Calculated properties

Formula  Symmetry  Case  experimental value  Theory  Remark  Result
CsSrIrH6  F-43m  -  -  DFT (LDA)  -  ΔEf -0.7 eV atom⁻¹
MgBe2SeS2  Cc  +1.2% uniaxial strain along [001]  -  DFT-HSE06  -  V/N 18 Å^3/atom
zinc-blende GaN  F-43m  +1.5% uniaxial strain along [111]  unstrained GaN (P63mc): volume 11.52 Å³/atom (diffraction)  WC  -  V/N 12 Å^3/atom
rhombohedral CdSe  R3m, No. 160  -2% uniaxial strain along [1-100]  -  Stillinger-Weber (force field)  -  lowest zone-centre optic mode frequency (negative when imaginary) 40.85 1/cm
wurtzite BeO  P63mc, No. 186  +1% biaxial strain in the (10-10) plane  unstrained BeO (P63mc): band gap 10.59 eV (ground-state structure, not zinc-blende; at Γ)  DD-RSH-CAM  -  calculated E_gap 11.7 eV
trigonal AgTe2Y  P3m1, No. 156  -  -  DFT-HSE06  -  calculated E_gap 1.6 eV
rhombohedral ordered Sn0.4Ge0.2Si0.4  R-3m, No. 166  +1.6% biaxial strain in the (0001) plane, other dimensions held  -  DFT-r2SCAN  without LO-TO splitting  ω_max(Γ) 393 1/cm
tetragonal CdNaRbSe2  I-4m2, No. 119  -  -  TPSS  -  V/N 31 Å^3/atom
trigonal MoNbSeTe3  P3m1, No. 156  -3% biaxial strain in the (0001) plane  -  r²SCAN+rVV10  without LO-TO splitting  ω_max(Γ) 297 1/cm
NiB  Cmcm  +4.5% shear strain between [100] and [010]  -  DFT-PBEsol  -  DOS near EF (about ±0.2 eV) 0.289 states/eV per atom; average electron speed at the Fermi level 4.549 10⁵ m/s; strain energy Es 6.912 meV/atom; shear component of the stress tensor 6.290 GPa
monoclinic ordered NaGaSe0.5Te1.5  C2, No. 5  -  -  DFT-r2SCAN  -  total (electronic + ionic) dielectric constant 9
monoclinic ordered Cd0.2Zn0.8Se0.8Te0.2  Cm, No. 8  -  -  DFT-HSE06  -  lowest zone-centre optic mode frequency (negative when imaginary) 48.53 1/cm
SrNiCu2  R3m  -  -  DFT-PBEsol  -  single-crystal elastic constant C13 20.53 GPa; single-crystal elastic constant C33 107.0 GPa; single-crystal elastic constant C44 13.02 GPa; orientationally averaged unscreened plasma frequency 4.898 eV; unscreened plasma energy in the basal plane 5.413 eV; c-axis Drude plasma frequency 3.655 eV
KAlSi  P63/mmc  -  -  rMGGAC  -  me* 0.39 m_e
tetragonal MnNiSi4  P4/mmm, No. 123  -  -  DFT-PBEsol  -  DOS near EF (about ±0.2 eV) 0.513 states/eV per atom; Voigt–Reuss–Hill shear modulus 88.65 GPa; VRH-averaged elastic modulus E 227.1 GPa; single-crystal elastic constant C11 233.5 GPa; single-crystal elastic constant C12 133.6 GPa; single-crystal elastic constant C13 117.5 GPa
tetragonal B2La2NiPdRh4  I4/mmm, No. 139  +1.5% uniaxial strain along [001]  -  DFT-HSE06  -  DOS near EF (about ±0.2 eV) 0.124 states/eV per atom; strain energy Es 2.233 meV/atom; uniaxial stress (tension positive) 3.156 GPa